Calculated properties

At the DFT (r2SCAN) level, NiAs-type scandium monotelluride shows a heat of formation of -1.36 eV per atom. According to DFT (r2SCAN), AgAlLaSi₂ (I4mm, tetragonal) has an atomic volume of 20.1 A^3/atom. At the r²SCAN+D3(BJ)-ATM level, GeLaO₆Ta (P-31c, trigonal) shows an atomic volume of 13.2 A^3/atom. According to hybrid DFT (HSE06), Zn6SeO5 (P31m) has a theoretical band gap of 2.25 eV. According to BEEF-vdW, FeMnNi₄Pt₃ (Imm2, orthorhombic) has a near-Fermi-level density of states (DOS, window half-width ≈ 0.4 eV) of 1.087 states/eV per atom, a spin polarization around the Fermi energy of -10.01 % and a max. atomic spin moment m_s of 3.347 μB. According to hybrid DFT (HSE06), GaO₂STi₄ (P-6m2, hexagonal) has an atomic volume of 12.2 A^3/atom. At the r²SCAN+D4 level, Cd2Zn3S2Te3 (R3m) (+2.4% biaxial strain in the (0001) plane) shows an energy difference ΔE with respect to the unstrained lattice of 9.191 meV per atom and a mean biaxial stress (tension positive) of 2.208 GPa. At the DFT (r2SCAN) level, AcCuOTe (P4/nmm, tetragonal) (remark: without LO-TO splitting) shows a highest Γ-point phonon frequency of 402 1/cm. At the PET-OMat-S (machine-learned potential) level, CaGeSi₃ (Fmm2, orthorhombic) (remark: without LO-TO splitting) shows a highest Γ-point phonon frequency of 316 1/cm. At the GW (G₀W₀@PBE) level, B2 VRu (Pm-3m) (+3% biaxial strain in the (110) plane) shows a near-Fermi-level density of states (DOS, window half-width ≈ 0.2 eV) of 1.806 states/eV per atom and an average band velocity magnitude at E_F of 2.528 10⁵ m/s. At the PET-OMat-S (machine-learned potential) level, Ga₂InSb₃ (Imm2, orthorhombic) (remark: without LO-TO splitting) shows a highest Γ-point phonon frequency of 201 1/cm. At the PET-MAD-S 1.6+D3(BJ) (machine-learned potential) level, t-zirconia (uniaxially strained by +2% along [001]) shows an atomic volume of 11.4 A^3/atom. In the lab, unstrained ZrO2 (P42/nmc) shows a volume of 11.16 Å³/atom (diffraction). According to hybrid DFT (HSE06), scandium(III) telluride (C2/c, monoclinic) (at a pressure of 6 GPa) has an atomic volume of 26.8 A^3/atom. In the lab, Sc2Te3 (Fddd) at ambient pressure shows a volume of 29.41 Å³/atom (298 K, diffraction). According to WC, AsI₆Li₂Tl (R-3, rhombohedral) (uniaxially strained by -1% along [0001]) has an energy difference ΔE with respect to the unstrained lattice of 0.164 meV per atom and a σ (uniaxial, tension positive) of -0.130 GPa. According to PBEsol+DMFT, RhSi₂V₂ (P4/mbm, tetragonal) has a theoretical band gap of 0.00 eV. At the hybrid DFT (HSE06) level, ordered Cs₀.₅Na₀.₅TaO₃ (Fm-3m, cubic) shows an atomic volume of 13.0 A^3/atom.